Computed values

formula; space group; method; volume [Å³/atom]; expt.
Sb4Te3; R-3m, rhombohedral; r²SCAN+rVV10; 32.3; -
BaPr2ZnS5; I4/mcm, tetragonal; DFT-r2SCAN; 23.9; volume 23.47 Å³/atom (diffraction)
Gd2Sn2O7; Fd-3m, cubic; DFT-HSE06; 13.0; -
SrZn2P2; P-3m1; DFT-r2SCAN; 20.5; -
MgIr2Si; Fm-3m, cubic; DFT-r2SCAN; 13.3; -
MgPd6Cu2; P42/mnm; DFT-r2SCAN; 14.3; -
BeSnAsP; Cc, monoclinic; DFT-r2SCAN; 21.0; -
Be35NiSe36; P1, triclinic; DFT-r2SCAN; 18.1; -
Mo4(P4O13)(PO4)(P2O7); P-1; r²SCAN+U; 13.5; -
HfCo3Si2; C2/m, monoclinic; DFT-r2SCAN; 12.6; -
CuMgInTe3; Cm, monoclinic; r²SCAN+rVV10; 31.1; -
Co2NbSn; Fm-3m, cubic; DFT-r2SCAN; 14.6; volume 14.56 Å³/atom (diffraction)
YRhGa; Pnma; DFT-r2SCAN; 18.8; -
MgNiAl4; Pmma, orthorhombic; DFT-r2SCAN; 16.1; -
Fe2Cu2Ga; R-3m, rhombohedral; DFT-r2SCAN; 12.2; -
stannite Ag2ZnSiSe4; I-42m; r²SCAN+rVV10; 23.8; -
LiGe3AsTe5; R3m, rhombohedral; optB86b-vdW; 26.5; -
Zr4Cd2N; Fd-3m, cubic; r²SCAN+rVV10; 18.7; -
La12Ni23Rh36Be; P-6m2, hexagonal; DFT-r2SCAN; 16.0; -
ordered CuIn0.5Ga0.5Se2; I-4, tetragonal; DFT-HSE06; 23.5; -
Tm2Si2O7; C2/m; DFT-HSE06; 12.6; volume 12.69 Å³/atom (293 K, diffraction)
DyS2; P4/nmm, tetragonal; DFT-r2SCAN; 19.6; -
Ag2MgIn2S5; C222_1, orthorhombic; DFT-r2SCAN; 24.1; -
Zr8Mo15O60(SeO4); Cm, monoclinic; rev-vdW-DF2; 15.9; -